Computed values

- Mg6O7Zn (R-3m): HSE06 calculated band gap 5.40 eV
- AlCuW (P4/nmm): r2SCAN calculated band gap 0.00 eV
- Ca2MgTe3 (P-3m1): M08-HX calculated band gap 4.68 eV
- lead hafnium oxide (PbHfO3) (R3m): HSE06 calculated band gap 4.13 eV [expt.: PbHfO3 (perovskite, Pbam): band gap = 3.4 eV (optical measurement)]
- Pd3RuSi8 (Pm-3m): AM05 calculated band gap 0.00 eV
- rhodium orthovanadate (RhVO4) (I4_1md): HSE06 calculated band gap 1.36 eV
- potassium bismuth disulfide (KBiS2) (R3m), at a pressure of 3 GPa: DD-RSH-CAM calculated band gap 2.33 eV [expt.: KBiS2 (R-3m) at ambient pressure: band gap = 1.55 eV (powder, diffuse reflectance)]
- IrPdO4 (Cmmm), +0.75% biaxial strain in the (001) plane: LDA+SOC calculated band gap 0.00 eV
- 2H-CuAlO2 (P63/mmc): WC calculated band gap 1.96 eV
- zirconium dialuminide (ZrAl2) (P6/mmm): HSE06 calculated band gap 0.00 eV [expt.: ZrAl2 (P63/mmc): band gap = 0 eV (a metal, no gap)]
- Cl2I4Rb2Zr (C2/m), (001)-plane biaxial strain: +1.5%, cell clamped out of plane: r2SCAN calculated band gap 2.29 eV
- Cd3Se4Zn (R3m), using the Cd3ZnS4 cell parameters: HSE06 calculated band gap 1.87 eV